How well do first-principles methods describe C3H10N9NaO5 (Pc)?

Volume: calculated: r2SCAN+rVV10 9.13 Å³/atom | measured: 9.62 Å³/atom (153 K, diffraction)